cubic Mn3Ga in Fm-3m by GGA-PBEsol → total magnetic moment per atom 0.01 Bohr magnetons per atom [lab value: Mn3Ga (cubic D0_3, Fm-3m): saturation moment per atom 0.133 μB (film, 300 K, on V-buffered MgO, possible atomic disorder)]
ordered Hf0.5Zr0.5O2 in Pc, at 7.5 gigapascals by GGA-PBEsol → directionally averaged hole effective mass (harmonic mean) 1.636 m0
Ti2Pt2SiGe in P-4m2, -3.6% uniaxial strain along [100], other dimensions held by GGA-PBEsol → ΔE vs. the undeformed cell 19.90 meV per atom, stress along the uniaxial loading direction (positive for tension) -10.65 GPa
ordered Nb0.5Ta0.5Si in P4/mmm, keeping the HfTaSi2 lattice by GGA-PBEsol → electronic density of states near the Fermi level (within about 0.2 eV) 0.665 states/eV per atom, ⟨vF⟩ 5.298 10⁵ m/s, polycrystalline shear modulus in the Voigt-Reuss-Hill approximation 59.47 GPa, modulus of elasticity (Hill average) 155.3 GPa, elastic stiffness constant C11 209.3 GPa, elastic stiffness constant C12 149.7 GPa
NbReS2Te2 in Pmn21 by r2SCAN+D3(BJ) → mass density 7.445 g/cm^3, average nearest-neighbor distance ⟨dNN⟩ 2.526 Å, unit cell dimension a 3.358 Å, lattice parameter b 6.064 Å, unit-cell parameter c 13.11 Å, ⟨dNN⟩ (Nb site, 8-fold coordination) 2.706 Å
Y2ScNbO7 in Cm, (010) biaxial strain, ε∥ = +2.4%, ε⊥ = 0 by GGA-PBE → average nearest-neighbor distance ⟨dNN⟩ 1.999 Å, shortest center-to-vertex distance in the O coordination polyhedron 1.835 Å, distance from O to its farthest first-shell neighbor 2.385 Å
BiSbNb2Cl16 in C2, +1% [010] uniaxial strain by PBE+D3(BJ) → distance from Sb to its farthest first-shell neighbor 2.378 Å, average Poisson strain -0.356 %
CuAlS2 in Pmn21 by GGA-PBE → cell volume per atom 19.0 A^3/atom [lab value: CuAlS2 (I-42d): volume 18.57 Å³/atom (diffraction)]